## Mg2AsCl (space group P3m1)
MACE-MPA-0+D3(BJ) (machine-learned potential) results
average volume per atom: 23 Å³/atom

## ZrSi3C2Ge2 (space group R3m), at 10 GPa
GFN1-xTB (tight binding) results
average volume per atom: 16 Å³/atom

## MoLaNaO5 (space group P4/nmm)
PET-MAD-S 1.6 (machine-learned potential) results
average volume per atom: 16 Å³/atom

## AuPt (space group R-3m)
PET-OMAD-S (machine-learned potential) results
average volume per atom: 16 Å³/atom

## GaInCdO4 (space group Imma), -0.75% biaxial strain in the (100) plane
SevenNet-0 (machine-learned potential) results
average volume per atom: 13 Å³/atom

## ordered Ge0.875Si0.125 (space group Cmm2), +2% biaxial strain in the (001) plane
Tersoff (force field) results
average volume per atom: 23 Å³/atom

## Cu5Ag2Co (space group P3m1), -0.75% uniaxial strain along [1-100]
PET-OMat-S (machine-learned potential) results
average volume per atom: 13 Å³/atom

## antifluorite Rb2Te
DFT-r2SCAN results
average volume per atom: 52 Å³/atom

## ordered Cd0.5Mg0.5Ga2O4 (space group F-43m), -1% biaxial strain in the (001) plane
DFT-PBEsol results
average volume per atom: 11 Å³/atom

## In (space group I4/mmm), at 3 GPa
DFT-PBE results
average volume per atom: 26 Å³/atom
measured: In (I4/mmm) at ambient pressure: volume 26.14 Å³/atom (diffraction)

## ZrSi2N4 (space group Pm), -2.4% uniaxial strain along [010]
GFN1-xTB (tight binding) results
average volume per atom: 13 Å³/atom

## HgLi4GeO4 (space group C2/m), at 12 GPa
DFT-PBEsol results
average volume per atom: 9 Å³/atom